PET-OMat-S (machine-learned potential) predicts that Ti₂Cu₅Pd [I4/mmm, no. 139] has a largest normal-mode wavenumber at the simulation cell's Brillouin-zone center of 227.4 cm-1.
hybrid DFT (HSE06) predicts that Mg₂BN₂Cl [C2/c, no. 15] has a density ρ of 2.274 g/cm3, a ⟨d_NN⟩ of 1.763 Å, a lattice parameter a of 9.025 Å, a unit cell dimension b of 6.478 Å, a lattice parameter c of 6.535 Å and a β (conventional cell) of 110.1 deg. As measured, Mg2BN2Cl (orthorhombic) has a density of 2.385 g/cm³ (powder, X-ray density).
DFT (r2SCAN) predicts that Sn₂Ge₉C [P3m1, no. 156] has a DOS within ~0.4 eV of E_F of 0.115 states/eV per atom.
MS0 predicts that Ti₂Sn [P6₃/mmc, no. 194] has a volume per atom of 18 Å3/atom. Experiment gives it a volume of 17.81 Å³/atom (diffraction).